Simulation summary

Task: estimate the r²SCAN result for NaLiNb2Se4 (space group P-3m1).
Answer: Debye temperature (elastic) 354.8 K

Task: estimate the GGA-PBEsol result for SnTi2 (space group P6_3/mmc) (uniaxially strained by -1.5% along [11-20]).
Answer: density of states within about 0.2 eV of the Fermi energy 0.611 states/eV per atom, strain-induced change in total energy 2.065 meV/atom and σ_uniaxial (tensile > 0) -2.478 GPa

Q: What does SG4 give for CuLuP2 (space group P4/nmm)?
A: The formation enthalpy is -0.9 eV per atom.

Q: What does r²SCAN+D3(BJ) give for SSe3Si2 (space group C2/m) (C2/m configuration, 50% heteroatomic pairs)?
A: The calculated band gap is 2.3 eV.

Task: estimate the MACE-MPA-0 (machine-learned potential) result for FeGeRuTi (space group F-43m).
Answer: bulk elastic modulus 263 GPa

Task: estimate the r²SCAN result for Ir2MgNiZn2Zr3 (space group Amm2).
Answer: density of states within about 0.2 eV of the Fermi energy 0.666 states/eV per atom

Task: estimate the PBEsol+DMFT result for CoNi6Sb (space group P4/mmm) (+0.5% (110) biaxial strain).
Answer: largest paramagnetic-state d-shell local moment at long times 1.533 μB and maximum instantaneous local moment of a d shell 1.845 μB

Task: estimate the MACE-MPA-0+D3(BJ) (machine-learned potential) result for ZnHgSSe (space group P3m1) (-4.5% biaxial strain in the (10-10) plane).
Answer: atomic volume 23 Å³/atom

Q: What does GGA-PBEsol give for C4MoSiZr2 (space group P3m1)?
A: The density of states within about 0.2 eV of the Fermi energy is 0.392 states/eV per atom.

Q: What does GGA-PBEsol give for In2LaNaP2 (space group P-3m1)?
A: The atomic volume is 22 Å³/atom.

Q: What does BEEF-vdW give for CNb (space group P-6m2) (uniaxially strained by +1.6% along [0001])?
A: The density of states within about 0.2 eV of the Fermi energy is 0.855 states/eV per atom, the Fermi-surface average of vF is 3.536 10⁵ m/s, the strain-induced change in total energy is 5.538 meV/atom and the σ_uniaxial (tensile > 0) is 9.622 GPa.

Q: What does LDA give for Ge3Hf4SiTi2 (space group Amm2)?
A: The calculated band gap is 0.0 eV.

Q: What does PET-OMat-S (machine-learned potential) give for Pd6SbTe2 (space group I4mm) (under 7.5 GPa pressure)?
A: The atomic volume is 18 Å³/atom.

Task: estimate the rev-vdW-DF2 result for S4Te2Ti2V (space group P3m1) (constrained to the W2VS4Te2 lattice).
Answer: density of states within about 0.2 eV of the Fermi energy 0.539 states/eV per atom, spin polarization P close to the Fermi level -3.14 % and highest spin moment of any atom 0.725 μB

Q: What does PET-MAD-S 1.6 (machine-learned potential) give for AsPRb2Zn2 (space group P3m1)?
A: The formation enthalpy is -0.5 eV per atom.

Task: estimate the GGA-PBEsol result for Hf4MnFe3 (space group P4/mmm) (at 2 GPa).
Answer: density of states within about 0.2 eV of the Fermi energy 0.611 states/eV per atom and highest spin moment of any atom 0.001 μB

Task: estimate the PET-OMat-S (machine-learned potential) result for AlCoPt4Ru2 (space group P4/mmm) (remark: not the ground state).
Answer: frequency of the lowest Γ-point optical mode (negative values denote imaginary frequencies) 74.43 cm-1

Task: estimate the mBEEF result for double perovskite CrO6SbSr2 (space group C2/m) (up-up-down spin configuration).
Answer: highest spin moment of any atom 2.850 μB and E − E(FM start) 4.105 meV per Cr atom
Experimentally, CrO6SbSr2 (P-1) has an ordered moment of 2.368 μB (for Cr, 2 K, neutron powder diffraction).

Q: What does r²SCAN+D3(BJ) give for P2Se3 (space group P-3m1)?
A: The calculated band gap is 0.2 eV.

Task: estimate the HSE03 result for InPd3 (space group Pm-3m).
Answer: density of states within about 0.2 eV of the Fermi energy 0.511 states/eV per atom and Fermi-surface average of vF 5.402 10⁵ m/s

Q: What does GGA-PBEsol give for MgSnSTe (space group P4/mmm) (at 2 GPa)?
A: The density of states within about 0.2 eV of the Fermi energy is 0.055 states/eV per atom.

Task: estimate the vdW-DF2 result for monoclinic O2Zr (+4.5% [100]/[010] shear strain).
Answer: strain-induced change in total energy 8.464 meV/atom and shear stress τ 4.632 GPa

Task: estimate the r²SCAN result for CaK2Mn2Te4 (space group Cm).
Answer: average K-site bond length (14 nearest neighbors) 3.974 Å

Task: estimate the optPBE-vdW result for In2Se (space group P-3m1).
Answer: density of states within about 0.2 eV of the Fermi energy 0.242 states/eV per atom